Computed values

KLaRu2O6 (Amm2), (001) plane strained biaxially by +4.5%, remaining dimensions unchanged by PBEsol -> lowest q = 0 optical phonon frequency ν_opt (minus sign if imaginary) 84.63 1/cm
Zr3Mo3Si2 (R32), (0001) plane strained biaxially by +2%, remaining dimensions unchanged by PBE -> N(E) within ~0.2 eV of E_F 1.066 states/eV per atom
Au2PbSnS5 (P3m1) by rev-vdW-DF2 -> N(E) within ~0.2 eV of E_F 0.544 states/eV per atom
2H-WS2 (P6_3/mmc) by optB88-vdW -> mean atomic volume 18.4 Å³/atom; vs experiment: volume 17.68 Å³/atom (diffraction)
Sn2Bi2Te5 (Cm), lattice fixed to that of Ge2Bi2Te5 by PBEsol -> mean nearest-neighbour distance 3.009 Å, average nearest-neighbor distance at the 6-coordinate Sn site 3.072 Å
WS3 (Pm-3m) by PET-OMat-S (machine-learned potential) (remark: doubtful: it includes the strain energy of another functional's geometry) -> ΔH_f 0.00 eV per atom
ZrSiC2 (P6_3mc), uniaxially strained by -2.25% along [0001] by MACE-MPA-0 (machine-learned potential) -> strain energy per atom 4.351 meV/atom, tension-positive uniaxial stress -4.676 GPa
rhombohedral BaTiO3 (R3m) by WC -> harmonic mean of the directional hole effective masses 1.145 m₀
SnGeSi2O8 (Pm) by rSCAN -> calculated direct gap E_g,dir 2.656 eV
ScTiN2 (P4/mmm) by PBEsol -> Debye temperature (elastic) 943.3 K
cubic perovskite SrCoO3 (Pm-3m), -1.6% biaxial strain in the (001) plane by HSE06 -> net magnetic moment μ 0.41 μB/atom; vs experiment: unstrained SrCoO3 (cubic perovskite, Pm-3m): saturation moment per atom 0.5 μB
Sn3PtSe8 (P-3m1) by rVV10 -> mean atomic volume 25.5 Å³/atom